Simulation summary

potassium tetraborate in P-1 by DFT (PBEsol) -> formation energy -2.5 eV per atom; vs observed: K2B4O7 (phase not stated): formation enthalpy = -796.9 kcal/mol, or -2.658 eV/atom (polycrystal, 298 K, solution calorimetry)
TlBiTe2 in R-3m by r2SCAN+rVV10 -> formation energy -0.3 eV per atom
Na2In2SiS6 in Cc by PBE0 -> volume 26 Å³ per atom; vs observed: volume = 24.43 Å³/atom (293 K, diffraction)
NbCo3 in P6_3mc by r2SCAN0 -> lattice constant a 4.721 Å, lattice constant c 16.481 Å
hexagonal close-packed technetium by rev-vdW-DF2 -> longitudinal speed of sound 6.63 km/s, transverse speed of sound 3.54 km/s, Debye temperature 485 K; vs observed: longitudinal speed of sound = 6220 m/s, or 6.22 km/s (hcp, polycrystal, 298 K), transverse speed of sound = 3270 m/s (hcp, polycrystal, 298 K), Debye temperature = 422 K (298 K)
β-Ga2O3 in C2/m, on the r2SCAN structure by QSGW -> computed band gap 6.3 eV; vs observed: band gap = 4.85 eV (β)
stannite CCoTS by rev-vdW-DF2 -> formation energy -0.4 eV per atom
orthorhombic silicon diselenide by revPBE+D3 -> computed band gap 1.4 eV; vs observed: SiSe2 (phase not stated): band gap = 2.4 eV
half-Heusler yttrium platinum antimonide, at the r²SCAN equilibrium geometry by mTASK -> computed least direct gap 0.54 eV; vs observed: band gap = 0.16 eV (high-temperature resistivity)
tetragonal Na3SbS4 in P-421c by revPBE+D3 (remark: the highest of several in any direction) -> LO phonon at Γ 393 cm⁻¹
zinc silicate-I by rev-vdW-DF2 -> volume 13 Å³ per atom; vs observed: volume = 12.52 Å³/atom (diffraction)
spinel iron chromium sulfide in Fd-3m by r2SCANh -> computed band gap 1.4 eV